First-principles data

DFT (r2SCAN) run on trigonal KHf₂N₃ (space group P3̄m1) finished: ΔEf = -1.63 eV per atom
DFT (r2SCAN) run on GaSi3C3N (space group P63mc) finished: net spin moment = 0.00 μ_B/atom
band alignment in G0W0 (on r2SCAN's bands) run on triclinic Ca₂Y₂HfSi₃O₁₃ (space group P1̄), (010) face finished: ionisation potential of the most stable crystal face from one-shot GW = 7.89 eV, G0W0 electron affinity of the most stable surface = -0.13 eV
DFT (r2SCAN) run on trigonal KTh₂Te₂Se (space group P3̄m1) finished: net spin moment = 0.00 μ_B/atom
DFT (r2SCAN) run on rock-salt TiC (space group Fm-3m) finished: specific surface energy of the easiest face in its most favourable termination = 1.78 J m-2, work function of the most stable termination of the lowest-energy surface = 4.61 eV
DFT (PBEsol) run on tetragonal YScSn (space group I4/mmm) finished: density ρ = 5.45 g/cm^3, formation energy with respect to competing phases = 15 meV per atom, N(EF) = 1.46 per eV per atom
r2SCAN+rVV10 run on trigonal LiAgF₆ (space group P3̄1c) finished: G = 8 GPa, modulus of elasticity = 22 GPa
DFT (r2SCAN) run on monoclinic MgHf₂N₃ (space group C2/m) finished: G = 170 GPa, modulus of elasticity = 410 GPa
DFT (r2SCAN) run on C14 HfAl2 (space group P63/mmc), (10-13) surface finished: E_surf = 1.85 J m-2
r2SCAN+U+rVV10 run on trigonal TlCu₅O₃ (space group P3̄m1), (0001) face finished: E_surf = 0.23 J m-2
r2SCAN+rVV10 run on trigonal YCdAsSe (space group P3m1), (112̄0) face finished: E_surf = 0.85 J m-2
DFT (r2SCAN) run on trigonal InSnNb₂S₄ (space group P3m1) finished: net spin moment = 0.00 μ_B/atom
DFT (r2SCAN) run on FeSi (space group Pm-3m), (221) surface, no spin finished: E_surf = 2.39 J m-2
DFT (r2SCAN) run on orthorhombic ordered WSe₁.₅S₀.₅ (space group Pnma) finished: atomic volume = 21.2 Å³/atom
DFT (r2SCAN) run on trigonal AlTaN₂ (space group P3m1), (0001) face finished: E_surf = 1.67 J m-2
DFT (r2SCAN) run on Pt3Al (space group Pm-3m) finished: ΔEf = -0.72 eV per atom; vs observed: Pt3Al (P4/mbm): formation enthalpy = -280 kJ/mol (quoted from the de Boer 1988 and Pretorius 1991 compilations)